Computed values

| Compound | Symmetry | Case | Theory | Remark | Result | expt. |
|---|---|---|---|---|---|---|
| CGeSi8 | R3m | - | DFT-PBEsol | - | volume 18.3 Å³ per atom | - |
| Ti3In3Al2 | P-62m | - | optB88-vdW | doubtful: it includes the strain energy of another functional's geometry | formation energy -0.18 eV per atom | - |
| BeCdSSe | Pmc2_1 | - | DFT-PBEsol | - | static dielectric constant 9.5 | - |
| ZrPtGe | F-43m | -4.5% biaxial strain in the (001) plane, other dimensions held | DFT-PBEsol | - | energy relative to the unstrained cell 98.79 meV/atom; mean in-plane stress, positive in tension -19.88 GPa | - |
| InCu | P6_3/mmc | at 10 GPa | DFT-PBEsol | without LO-TO splitting | highest zone-center phonon 298 cm⁻¹ | - |
| ScSBr | C2/m | - | HSE06+D3 | - | mean distance from the Sc site to its 4 nearest neighbours 2.507 Å | - |
| Ba2Cu2CoO2Se2 | I4/mmm | - | DFT-PBEsol | - | magnetic moment 0.23 μB per atom | - |
| ordered Sc0.25Ga0.25Al0.5N | Cmmm | -0.75% uniaxial strain along [100] | hybrid DFT (HSE06) | without LO-TO splitting | highest zone-center phonon 776 cm⁻¹ | - |
| L-Mg2NF | - | -2% biaxial strain in the (110) plane | HSE06@PBE | - | calculated band gap 3.63 eV | - |
| monoclinic BaBiO3 | C2/m | - | DFT (r2SCAN) | - | formation energy -1.99 eV per atom | - |
| ordered Ga0.5Al0.5N | Pmc2_1 | -3% biaxial strain in the (001) plane | DFT (r2SCAN) | - | energy relative to the unstrained cell 30.98 meV/atom; mean in-plane stress, positive in tension -15.69 GPa | - |
| BeZnTeSe | Cc | - | DFT (r2SCAN) | - | calculated band gap 2.62 eV | - |
| Al5P2As2Bi | R3m | - | optB88-vdW | - | calculated band gap 0.00 eV | - |
| Li6SbAs | P4/mmm | 1 + 1 superlattice | DFT-PBEsol | - | formation energy -0.67 eV per atom | - |
| K2Y2Se3S | Cm | - | PET-OMat-S (machine-learned potential) | - | transverse speed of sound in a polycrystal 2.369 km/s; elastic Debye temperature 254.8 K | - |
| V2In | I4/mmm | +3% uniaxial strain along [001] | PET-OMat-S (machine-learned potential) | - | volume 16.5 Å³ per atom | - |
| Mn3Ga | Fm-3m | - | DFT (r2SCAN) | not the ground state | formation energy 0.00 eV per atom | - |
| LiSr4B3N6 | Im-3m | - | SOGGA11-X | - | volume 15.0 Å³ per atom | volume 14.80 Å³/atom (diffraction) |
| Li2PbTe3 | Imm2 | - | hybrid DFT (HSE06) | - | electron effective mass 0.24 electron masses | - |
| MgRh2Al | P4/mmm | - | PBEsol+DMFT | - | largest lasting moment of a d shell in the paramagnet 0.020 μB; largest instantaneous moment of a d shell 1.063 μB; mass enhancement of the quasiparticles 1.090 | - |
| ordered SrRhGe0.5Si0.5 | P4mm | - | HISS | - | calculated band gap 0.00 eV | - |
| Ga3AlBAs5 | R3m | - | PET-MAD-S 1.6 (machine-learned potential) | - | lowest optical phonon at the zone centre (negative if imaginary) 50.53 cm⁻¹ | - |
| Rb3PSe4 | I-43m | - | DFT-PBEsol | - | electron effective mass 0.71 electron masses | - |
| SrCa2N2 | P-3m1 | - | PET-OMat-S+D3(BJ) (machine-learned potential) | - | shear modulus (Hill average) 32.89 GPa; Young's modulus (Hill average) 85.06 GPa; elastic constant C11 127.1 GPa; elastic constant C12 51.17 GPa; elastic constant C13 50.99 GPa; elastic constant C33 76.49 GPa | - |
| vacancy-ordered double perovskite Cs2TeBr6 | - | - | PBEsol+SOC | - | hole mass (harmonic mean over directions) 1.945 m_e | - |
| TiReS3Se | P3m1 | - | optB88-vdW | - | density of states within about 0.2 eV of the Fermi level 0.708 states/eV per atom; spin polarisation near the Fermi level 36.37 %; largest spin moment on one atom 0.327 μB | - |
| Ru2Si | P-62m | - | BEEF-vdW | - | formation energy -0.32 eV per atom | - |
| Ta3In | P4/mmm | - | DFT (r2SCAN) | - | density of states within about 0.2 eV of the Fermi level 0.530 states/eV per atom; mean Fermi velocity 3.993 10⁵ m/s | - |
| InScAl2Sb4 | I-4 | - | PET-OMat-S (machine-learned potential) | - | volume 33.3 Å³ per atom | - |
| CsRbOsO2F4 | Cm | -1.5% biaxial strain in the (001) plane | DFT-PBEsol | - | calculated band gap 1.17 eV | - |
| AlAsO4 | P2/c | - | DFT-PBEsol | - | elastic Debye temperature 841.5 K | - |
| NbRuAl | P-6m2 | - | hybrid DFT (HSE06) | - | calculated band gap 0.00 eV | - |